formula, symmetry, system, theory, remark, result, measured
ordered LiZnAs0.5P0.5, Cm, -, PBEsol, doubtful, "ε_∞ (isotropic average) 12.66; n_avg (long-wavelength limit, mean over directions) 3.558", -
Au4Al3, I4/mmm, "[110], [001] shear strain component = +5.4%", PBEsol, without LO-TO splitting, maximum zone-center phonon frequency (no LO-TO splitting) 350 1/cm, -
ScY2Ga2N5, R3m, using the ScIn2Ga2N5 cell parameters, HSE06, without LO-TO splitting, maximum zone-center phonon frequency (no LO-TO splitting) 768 1/cm, -
Rb2NaInF6, I4/m, -, HSE06, -, theoretical lowest direct band-gap energy E_dir 7.756 eV, -
zircon-type HfSiO4, -, "(110) biaxial strain, ε = +2%", r²SCAN, -, lowest q = 0 optical phonon frequency ν_opt (minus sign if imaginary) 140.3 1/cm, -
HfTaZn, Fmmm, -, HSE06, -, formation energy from the elements -0.01 eV atom⁻¹, -
CaPtPb2O6, Cmmm, uniaxial strain ε = +3% along [100], r²SCAN, -, maximum first-shell bond length around platinum 1.999 Å; mean lateral strain ε_lat -0.909 %, -
LiSc2O3H, Immm, -, PBEsol, -, conduction-band effective mass 0.70 m_e, -
Cs2AlF5, P4/mmm, -, PET-MAD-S 1.6 (machine-learned potential), -, elastic stiffness coefficient c44 19.41 GPa; VRH Poisson's ratio 0.268; longitudinal wave velocity of the polycrystalline aggregate 3.754 km s⁻¹; transverse elastic wave velocity in the polycrystal 2.113 km s⁻¹; Debye temperature from elastic constants 255.1 K, -
NaAg2Cl3, I4/mmm, -, r²SCAN, -, conduction-band effective mass 0.33 m_e, -
Pb2CdSnTe4, R3m, -, PBEsol, -, cell volume per atom 31.1 Å3/atom, -
Ca4Pt, P2/m, -, GAM, -, formation energy from the elements -0.24 eV atom⁻¹, -
Cu2InBSe4, I-4, -, PET-OMAD-S (machine-learned potential), without LO-TO splitting, maximum zone-center phonon frequency (no LO-TO splitting) 519 1/cm, -
ordered Nb0.5Ta1.5Ru, Amm2, -, SevenNet-l3i5 (machine-learned potential), -, formation energy from the elements -0.25 eV atom⁻¹, -
Ba2CuO3, Immm, "(001) biaxial strain, ε = -1.5%", OFR2, -, electronic density of states near the Fermi level (within about 0.2 eV) 0.117 states/eV per atom, -
MnFe3Al6, Amm2, -, PBEsol, -, average bond length from Mn to its 8 closest atoms 2.486 Å, -
SrMg2InSn, I4mm, -, r²SCAN, -, c-axis resistivity–mean free path product 57.57 10⁻¹⁶ Ω m², -
Sr3NF3, P21/m, -, LDA, doubtful: it includes the strain energy of another functional's geometry, formation energy from the elements -2.97 eV atom⁻¹, -
ordered PbSe0.8Te0.2, R-3m, at 8 GPa, HISS, -, cell volume per atom 26.7 Å3/atom, -
rock-salt GaN, Fm-3m, -, MACE-MPA-0 (machine-learned potential), -, cell volume per atom 9.7 Å3/atom, GaN (P63mc): volume = 11.52 Å³/atom (diffraction)
La2AgAl7, P-4m2, -, PET-MAD-S 1.6 (machine-learned potential), without LO-TO splitting, maximum zone-center phonon frequency (no LO-TO splitting) 373 1/cm, -
SrRuTeO6, P312, -, PBEsol, -, largest atomic spin magnetic moment 1.232 μ_B, -
Ba4N2HI, R-3m, using the Ba4N2HBr cell parameters, DSH, -, theoretical lowest direct band-gap energy E_dir 2.640 eV, -
ScHf2N3, P-3m1, -, HSE06, -, theoretical VBM–CBM gap 0.00 eV, -
Nb2FeZn3, R-3m, -, MACE-MPA-0 (machine-learned potential), -, isotropic shear modulus μ (Hill approximation) 66.27 GPa; aggregate Young's modulus Y (VRH) 171.8 GPa; elastic stiffness coefficient c11 221.7 GPa; elastic stiffness coefficient c12 109.6 GPa; elastic stiffness coefficient c13 93.59 GPa; elastic stiffness coefficient c33 229.1 GPa, -
Mg2TaCu, I4/mmm, -, EAM (force field), -, compression modulus 76 GPa, -
YAu4Ag2, I4/mmm, -, PET-MAD-S 1.6 (machine-learned potential), without LO-TO splitting, maximum zone-center phonon frequency (no LO-TO splitting) 216 1/cm, -
Ti6CN5, P-31m, -, PET-MAD-S 1.6 (machine-learned potential), -, cell volume per atom 9.6 Å3/atom, -
Nb3CrRu4, Im-3m, -, PBEsol, without LO-TO splitting, maximum zone-center phonon frequency (no LO-TO splitting) 242 1/cm, -
IrCoGe4, P4/mmm, -, vdW-DF3-opt2, -, cell volume per atom 16.2 Å3/atom, -
LaRhP, I41md, -1.6% uniaxial strain along [110], MACE-MPA-0 (machine-learned potential), -, strain energy per atom 1.556 meV per atom; uniaxial tensile stress (negative in compression) -1.534 GPa, -
CaCuTeF, P4/nmm, "+1.5% biaxial strain in the (001) plane, other dimensions held", PBEsol+SOC, without LO-TO splitting, maximum zone-center phonon frequency (no LO-TO splitting) 268 1/cm, -